Q: What does SevenNet-0 (machine-learned potential) give for NiSn2 (Fmmm, No. 69)?
A: The bulk modulus is 103 GPa.

Task: estimate the MACE-MPA-0 (machine-learned potential) result for Ru4Pd4Ni (I4/mmm, No. 139).
Answer: bulk modulus 193 GPa

Task: estimate the PET-OMAD-S (machine-learned potential) result for Y4SnAsS2 (P2/m) (on the lattice of Y4SnSbS2).
Answer: bulk modulus 64 GPa

Q: What does PET-MAD-S 1.6 (machine-learned potential) give for MgSn2Sb2 (R-3m)?
A: The bulk modulus is 42 GPa.

Task: estimate the DFT-r2SCAN result for Mg3S2Te (P63mc, No. 186).
Answer: bulk modulus 50 GPa

Task: estimate the DFT-r2SCAN result for IrPt4Ni3 (I4/mmm, No. 139).
Answer: bulk modulus 253 GPa

Q: What does MACE-MPA-0 (machine-learned potential) give for Hf4CdC2As (P-6m2, No. 187)?
A: The bulk modulus is 128 GPa.

Task: estimate the DFT-HSE06 result for Mo3Si2 (P4/mbm).
Answer: bulk modulus 254 GPa

Q: What does PET-OMat-S (machine-learned potential) give for NbCr3C4 (Fmm2, No. 42)?
A: The bulk modulus is 328 GPa.

Q: What does DFT-HSE06 give for ordered Sr0.5Ca0.5CrO4 (I-4m2, No. 119)?
A: The bulk modulus is 66 GPa.

Q: What does MACE-MPA-0 (machine-learned potential) give for Ta5Fe (Cmmm)?
A: The bulk modulus is 221 GPa.

Q: What does DFT-r2SCAN give for distrontium iridium tetroxide (Sr2IrO4) (P2/m, No. 10)?
A: The bulk modulus is 88 GPa.
Experiment gives Sr2IrO4 (I41/acd) a bulk modulus of 162 GPa (20 K, synchrotron powder XRD in a diamond anvil cell with helium).

Q: What does PET-OMat-S (machine-learned potential) give for TiAg (R-3m, No. 166)?
A: The bulk modulus is 103 GPa.

Q: What does PET-MAD-S 1.6 (machine-learned potential) give for V2PdAuS4 (P-31m, No. 162)?
A: The bulk modulus is 116 GPa.

Task: estimate the PET-OMAD-S (machine-learned potential) result for V6PdSn (P3, No. 143).
Answer: bulk modulus 181 GPa

Task: estimate the PET-OMat-S (machine-learned potential) result for ordered OsAsTe0.5Se0.5 (P-1, No. 2).
Answer: bulk modulus 131 GPa